DFT results

At the the Bethe-Salpeter equation (on r2SCAN's bands) level, monoclinic Na3LuI6 in C2, no. 5 shows a binding energy of the lowest singlet exciton by the Bethe-Salpeter equation of 1.006 eV, a height of the first bright exciton above the lowest singlet of 297 meV and a height of the lowest singlet exciton above the lowest triplet of 142.8 meV.

According to r²SCAN, cubic LiMgAl2 in F-43m, no. 216 has a formation energy of -0.01 eV per atom.

According to HSE06+D3, trigonal K2GeF6 has a volume of 13.9 Å³ per atom. As measured, it has a volume of 14.13 Å³/atom (diffraction).

At the r2SCAN, from the Fermi surface level, orthorhombic Y3Ge5 shows a mean plasma frequency of 2.64 eV.

According to r2SCAN+rVV10, rhombohedral Na4HgP2 in R-3m, no. 166 has a density of 3.27 g/cm³, an energy above competing phases of -9 meV/atom and a cohesive energy of 2.22 eV/atom.

At the HSE06 level, tetragonal Rb2LiScF6 in P4/mmm, no. 123 shows a calculated band gap of 7.20 eV.

At the rev-vdW-DF2 level, monoclinic ICl in P2_1/c, no. 14 shows a density of 4.03 g/cm³ and an energy above competing phases of -3 meV/atom. Experiment gives it a density of 3.66 g/cm³ (β, 273 K).

According to r²SCAN, Ca2Ag2SbAs in P3m1 has a net magnetic moment of 0.00 μB per atom.